Calculated properties

| Compound | Space group | System | Theory | Cell volume per atom [Å^3/atom] | expt. |
|---|---|---|---|---|---|
| GeSi | P3m1, no. 156 | +1% uniaxial strain along [1-100] | GFN1-xTB (tight binding) | 23 | - |
| ReS4Tl | I41/amd, no. 141 | at 2 GPa | revTPSS | 28 | - |
| C5Si4Ta | R3m, no. 160 | - | PET-OMAD-S (machine-learned potential) | 11 | - |
| B1 cadmium telluride | - | - | DFT-PBEsol | 27 | CdTe (F-43m): volume 34.01 Å³/atom (diffraction) |
| AsW | I41md, no. 109 | - | DFT-PBEsol | 16 | - |
| wurtzite InSb | P63mc | -0.5% biaxial strain in the (0001) plane | DFT (LDA) | 34 | unstrained InSb (F-43m): volume 33.98 Å³/atom (diffraction) |
| AlGaP2 | P3m1, no. 156 | - | MACE-MPA-0 (machine-learned potential) | 21 | - |
| Ag2ClH2P | Pm, no. 6 | - | PBE+D3(BJ) | 18 | - |